{"formula": "Zr2Zn", "sg": "P63/mmc", "xc": "MACE-MPA-0 (machine-learned potential)", "volume [Å³/atom]": 20}
{"formula": "ordered Ge0.5Sn0.5", "sg": "Pmna, orthorhombic", "xc": "r2SCAN+rVV10", "volume [Å³/atom]": 28}
{"formula": "Mg3ZnSeTe3", "sg": "Cm", "case": "-0.75% biaxial strain in the (100) plane", "xc": "DFT-r2SCAN", "volume [Å³/atom]": 30}
{"formula": "WRuNi2 intermetallic", "sg": "P4/mmm, tetragonal", "xc": "DFT-r2SCAN", "volume [Å³/atom]": 12}
{"formula": "Hf3Se4Te2", "sg": "C2/m, monoclinic", "xc": "rVV10", "volume [Å³/atom]": 28}
{"formula": "HfSnS4 (hafnium tin sulfide)", "sg": "Cm, monoclinic", "xc": "HSE06+D3(BJ)", "volume [Å³/atom]": 22}
{"formula": "ordered Mo0.75W0.25O3", "sg": "P4, tetragonal", "xc": "DFT-HSE06", "volume [Å³/atom]": 14}
{"formula": "In6WO12 (indium tungsten oxide)", "sg": "R-3, rhombohedral", "case": "-1.2% uniaxial strain along [0001]", "xc": "SevenNet-0 (machine-learned potential)", "volume [Å³/atom]": 13, "experiment": "unstrained In6WO12 (R-3): volume 12.19 Å³/atom (diffraction)"}
{"formula": "YCuMo2O8", "sg": "P-1", "xc": "MACE-MPA-0 (machine-learned potential)", "volume [Å³/atom]": 13, "experiment": "YCuMo2O8 (Pbca): volume 14.91 Å³/atom (diffraction)"}
{"formula": "CdHgSSe", "sg": "P3m1, trigonal", "xc": "PET-OMat-S (machine-learned potential)", "volume [Å³/atom]": 28}
{"formula": "Cd4AsPAt2", "sg": "I-4, tetragonal", "xc": "DFT-PBEsol", "volume [Å³/atom]": 33}
{"formula": "TiRuZnSn intermetallic", "sg": "I-4m2, tetragonal", "xc": "OFR2", "volume [Å³/atom]": 16}
{"formula": "YCuOS", "sg": "P4/nmm, tetragonal", "xc": "PET-OMat-S (machine-learned potential)", "volume [Å³/atom]": 15}
{"formula": "Sc4In3N7", "sg": "R3m", "case": "-1.5% uniaxial strain along [0001]", "xc": "PET-OMat-S+D3(BJ) (machine-learned potential)", "volume [Å³/atom]": 12}
{"formula": "ordered Hf0.75Ti0.25C", "sg": "Cmmm, orthorhombic", "xc": "DFT-PBEsol", "volume [Å³/atom]": 12}
{"formula": "Ni5SiAs", "sg": "P4/mmm", "case": "-0.5% uniaxial strain along [001]", "xc": "PET-OMat-S (machine-learned potential)", "volume [Å³/atom]": 12}
{"formula": "Ni2AuAl intermetallic", "sg": "P4/mmm, tetragonal", "xc": "DFT-HSE06", "volume [Å³/atom]": 13}
{"formula": "CaLaAuCu intermetallic", "sg": "Amm2, orthorhombic", "xc": "DFT-PBEsol", "volume [Å³/atom]": 25}
{"formula": "In2SbSe", "sg": "P4/mmm, tetragonal", "xc": "DFT-r2SCAN", "volume [Å³/atom]": 27}
{"formula": "TaW3Mo4 intermetallic", "sg": "Pmmm, orthorhombic", "xc": "MS0", "volume [Å³/atom]": 16}
{"formula": "HfTaB4 (hafnium tantalum boride)", "sg": "Immm, orthorhombic", "xc": "DFT-HSE06", "volume [Å³/atom]": 9}
{"formula": "Na2BeGeSe3S", "sg": "P1", "xc": "DFT-PBEsol", "remark": "doubtful: two programs disagree under PBEsol", "volume [Å³/atom]": 23}
{"formula": "Pt3Pd", "sg": "I4/mmm", "case": "-1.5% biaxial strain in the (001) plane", "xc": "DFT-HSE06", "volume [Å³/atom]": 15}
{"formula": "GeC", "sg": "P-6m2", "xc": "GFN1-xTB (tight binding)", "volume [Å³/atom]": 11}
{"formula": "CsSnSb (cesium tin antimonide)", "sg": "P3m1, trigonal", "xc": "DFT (LDA)", "volume [Å³/atom]": 38}
{"formula": "Nb4ZnSiC2", "sg": "P-6m2", "xc": "DFT-PBEsol", "volume [Å³/atom]": 14}
{"formula": "Ta2Ti4C3 (tantalum titanium carbide)", "sg": "P3m1, trigonal", "xc": "DFT-r2SCAN", "volume [Å³/atom]": 13}
{"formula": "TlAl3P4 (thallium aluminum phosphide)", "sg": "P3m1, trigonal", "xc": "DFT-PBEsol", "volume [Å³/atom]": 22}
{"formula": "Al3AsSb2", "sg": "P3m1, trigonal", "case": "at 0.5 GPa", "xc": "DFT-r2SCAN", "volume [Å³/atom]": 27}
{"formula": "scheelite calcium wolframate", "case": "+3% uniaxial strain along [001]", "xc": "DFT-PBEsol", "volume [Å³/atom]": 13, "experiment": "unstrained CaWO4 (I41/a): volume 13.02 Å³/atom (298 K, diffraction)"}
{"formula": "LiAlC (lithium aluminum carbide)", "sg": "F-43m, cubic", "xc": "PBEsol+D3(BJ)", "volume [Å³/atom]": 10}
{"formula": "TiSnPtSe6 (titanium tin platinum selenide)", "sg": "P312, trigonal", "xc": "vdW-DF2", "volume [Å³/atom]": 27}